DFT results

Fe6AlGe (P4/mmm) by r2SCAN => mean atomic volume 12 A^3/atom
CaGeN (C2/m) by r2SCAN => mean atomic volume 17 A^3/atom
Hf4CO (P21/c) by r2SCAN => mean atomic volume 16 A^3/atom
La3FeO6 (Cmc2_1) by HSE06 => mean atomic volume 16 A^3/atom
AgCd2InS4 (Pmn2_1) by r2SCAN+rVV10 => mean atomic volume 25 A^3/atom
MgAs2O6 (P-31m) by HSE06 => mean atomic volume 10 A^3/atom
wurtzite HgS (P63mc) by PBEsol => mean atomic volume 25 A^3/atom; vs measured: HgS (F-43m): volume = 25.05 Å³/atom (diffraction)
elpasolite Rb2NaScF6 by r2SCAN => mean atomic volume 16 A^3/atom